Simulation summary

Calculations on Si8 Ta1 Ti6 Zr1 (space group Pmm2) (at 12 GPa) with DFT (r2SCAN) yield a calculated electronic band gap of 0.00 eV.
Calculations on hexagonal MoP with LDA (VWN) yield a calculated electronic band gap of 0.00 eV. In the lab, MoP (P-6m2) shows a band gap of 0 eV (a metal, no gap).
Calculations on alumotantite (AlTaO4) (+1% biaxial strain parallel to (001)) with hybrid DFT (HSE06) yield a calculated electronic band gap of 4.89 eV.
With HSE06@PBE, we obtain for 3C-SiC (space group F-43m) (-1% strain applied along the [001] axis) a calculated electronic band gap of 2.13 eV. As measured, unstrained SiC (3C, F-43m) has a band gap of 2.4 eV (indirect, low temperature).
With HSE06@PBE, we obtain for Al2 Ga1 In3 N6 (space group Cm) (-1.2% biaxial strain parallel to (001)) a calculated electronic band gap of 1.99 eV.
Calculations on fluorite CaF2 (-1% biaxial strain parallel to (001)) with PBE+D3(BJ) yield a calculated electronic band gap of 7.33 eV. In the lab, unstrained CaF2 (fluorite, Fm-3m) shows a band gap of 12.0 eV.
Calculations on ordered GaP0.5As0.5 (space group P3m1) with GLLB-SC yield a calculated electronic band gap of 1.59 eV. Experiment gives GaP0.5As0.5 (alloy, F-43m) a band gap of 2.05 eV.
With hybrid DFT (HSE06), we obtain for TiO2-II a calculated electronic band gap of 4.12 eV. Experiment gives TiO2 (Pbcn) a band gap of 3.18 eV (powder, nanostructure, valence-loss EELS and UV-VIS diffuse reflectance).
With AM05, we obtain for Ag2Cu3NiSn2 (space group R3m) a calculated electronic band gap of 0.00 eV.
Calculations on Hf1 S1 Se1 (space group P3m1) (under +4.5% shear between [1-100] and [11-20]) with GW (G0W0@PBE) yield a calculated electronic band gap of 1.03 eV.
Calculations on Al2 In1 N4 Sc1 (space group P-42m) (with the lattice vectors of ScGaAl2N4) with DFT (PBEsol) yield a calculated electronic band gap of 2.65 eV.
Calculations on Fe2 Pd1 Pt1 (space group C2/m) with LAK yield a calculated electronic band gap of 0.00 eV.
With HSE06@PBE, we obtain for Mg2 O3 Zn1 (space group P-3m1) (+1% biaxial strain parallel to (0001)) a calculated electronic band gap of 5.18 eV.
Calculations on Nb3Ru8Al (space group R3m) with DFT (PBEsol) yield a calculated electronic band gap of 0.00 eV.
Calculations on LaBiAl2O6 (space group P-3m1) with HSE06@PBE yield a calculated electronic band gap of 3.25 eV.
Calculations on Ga1 N8 Sc4 Y3 (space group Pmmm) (+2% strain applied along the [100] axis) with HSE06+D3(BJ)-ATM yield a calculated electronic band gap of 1.11 eV.
Calculations on Al4 As1 P2 Sb1 (space group Pmm2) (-3% biaxial strain parallel to (010)) with PBE+D3(BJ) yield a calculated electronic band gap of 0.15 eV.
With HSE06@PBE, we obtain for wurtzite AlN (space group P63mc) a calculated electronic band gap of 5.38 eV. When AlN (P63mc) is measured, the band gap is 6.2 eV (wurtzite, 300 K, direct).
With DFT (PBEsol), we obtain for In1 O6 Sr2 V1 (space group Fm-3m) a calculated electronic band gap of 1.63 eV.
Calculations on In3Ga2AlN6 (space group P3m1) (+3% uniaxial strain along [11-20]) with HSE06@PBE yield a calculated electronic band gap of 1.09 eV.
With PBE0, we obtain for SiSn (space group F-43m) (-1% uniaxial strain along [111]) a calculated electronic band gap of 1.53 eV.
With DFT (PBE), we obtain for La1 Lu1 O7 Si2 (space group C2) a calculated electronic band gap of 4.82 eV.
With GW (G0W0@LDA), we obtain for rock-salt LiCl (space group Fm-3m) a calculated electronic band gap of 8.86 eV. As measured, it has a band gap of 9.4 eV (rock salt, mostly low-temperature values).
Calculations on As1 Li1 O2 (space group P4mm) (with the lattice vectors of LiSbO2) with HSE06@PBE yield a calculated electronic band gap of 2.22 eV.
Calculations on PbHgSSe (space group P-6m2) with r2SCAN+D3(BJ) yield a calculated electronic band gap of 0.00 eV.
Calculations on Mn2 Sn1 W1 (space group Fm-3m) (+2.4% biaxial strain parallel to (001)) with DFT (PBE) yield a calculated electronic band gap of 0.00 eV.
With DFT-LDA, we obtain for orthorhombic ZnSiN2 (+2.4% biaxial strain parallel to (010)) a calculated electronic band gap of 3.18 eV.
Calculations on O5 Sn1 W1 (space group Pmn21) (-2.4% strain applied along the [001] axis) with DFT (PBE) yield a calculated electronic band gap of 0.65 eV.
Calculations on cubic BaTiO3 (+1% biaxial strain parallel to (111)) with DFT-LDA yield a calculated electronic band gap of 1.54 eV. When unstrained BaTiO3 (Pm-3m) is measured, the band gap is 3.41 eV (thermal gap from high-temperature equilibrium conductivity (above 600 C), conductivity minimum vs PO2).
Calculations on Al8 Mn4 Sc1 (space group I4/mmm) (+1.5% strain applied along the [100] axis) with DFT (r2SCAN) yield a calculated electronic band gap of 0.00 eV.
With DFT (r2SCAN), we obtain for Ge4 Hf1 Si4 Ti2 Zr1 (space group C222) (-0.75% strain applied along the [010] axis) a calculated electronic band gap of 0.00 eV.
Calculations on ordered Cd0.5Zn2.5P2 (space group P-42m) with DFT (PBEsol) yield a calculated electronic band gap of 0.00 eV.